{"compound": "perovskite rubidium trifluoromanganate", "method": "LDA", "electronic permittivity": 3.02, "experiment": "electronic permittivity = 2.1 (300 K, infrared reflectivity)"}
{"compound": "strontianite (SrCO3)", "space_group": "Pnma", "method": "r2SCANh", "lattice constant a [Å]": 5.990, "lattice constant b [Å]": 5.103, "lattice constant c [Å]": 8.413, "experiment": "a = 6.027, b = 5.107, c = 8.414 Å (diffraction, on the paper's own axes)"}
{"compound": "disilicon dinitride oxide", "space_group": "Cmc21", "method": "r2SCAN+rVV10", "lattice constant a [Å]": 8.868, "lattice constant b [Å]": 5.482, "lattice constant c [Å]": 4.845, "experiment": "a = 8.872, b = 5.492, c = 4.849 Å (diffraction, on the paper's own axes)"}
{"compound": "UN", "space_group": "Fm-3m", "method": "HSE06+D3", "volume [Å³ per atom]": 14.3, "experiment": "volume = 14.56 Å³/atom (diffraction)"}
{"compound": "rock-salt BaS", "space_group": "Fm-3m", "method": "SCAN", "lattice constant a [Å]": 6.416, "experiment": "a = 6.388 Å (NaCl type, 294 K)"}
{"compound": "aluminium nitride", "method": "LDA", "isotropic shear modulus [GPa]": 124, "isotropic Young's modulus [GPa]": 312, "isotropic Poisson's ratio": 0.254, "elastic constant C11 [GPa]": 397, "elastic constant C12 [GPa]": 144, "elastic constant C13 [GPa]": 112, "experiment": "shear modulus = 130 GPa, Young's modulus = 350 GPa (hexagonal, ceramic), Poisson's ratio = 0.25 (ceramic, hot-pressed), C11 = 402.5 GPa (wurtzite), C12 = 149 GPa, C13 = 98.9 GPa (single crystal, 300 K)"}
{"compound": "half-Heusler TiCoSn", "method": "r2SCAN", "cohesive energy [eV per atom]": 4.51}
{"compound": "double perovskite Ca2AlTaO6", "method": "PBE", "lattice constant a [Å]": 5.402, "lattice constant b [Å]": 5.475, "lattice constant c [Å]": 9.375, "cell angle β [degrees]": 125.06}
{"compound": "TlAsS2", "space_group": "P21/c", "method": "RPBE", "remark": "it relaxed far from the starting structure", "calculated least direct gap [eV]": 1.98, "experiment": "band gap = 2.25 eV (lorandite, single crystal, polarized optical spectroscopy)"}
{"compound": "c-boron nitride", "method": "r2SCAN+rVV10", "isotropic shear modulus [GPa]": 405, "isotropic Young's modulus [GPa]": 905, "isotropic Poisson's ratio": 0.118, "elastic constant C11 [GPa]": 825, "elastic constant C12 [GPa]": 179, "elastic constant C13 [GPa]": 179, "experiment": "shear modulus = 409 GPa (cubic), Young's modulus = 850 GPa (cubic, ceramic, 298 K), Poisson's ratio = 0.15 (cubic), C11 = 820 GPa (cubic, 298 K), C12 = 190 GPa (cubic, 298 K)"}
{"compound": "Nb2CAs MAX phase", "space_group": "P63/mmc", "method": "r2SCAN+D4", "elastic constant C33 [GPa]": 379, "elastic constant C44 [GPa]": 175, "elastic constant C66 [GPa]": 117}
{"compound": "TlAsSe2", "space_group": "P21/c", "method": "PBE0", "remark": "it relaxed far from the starting structure", "lattice constant a [Å]": 6.461, "lattice constant b [Å]": 24.163, "lattice constant c [Å]": 12.956, "cell angle β [degrees]": 103.77}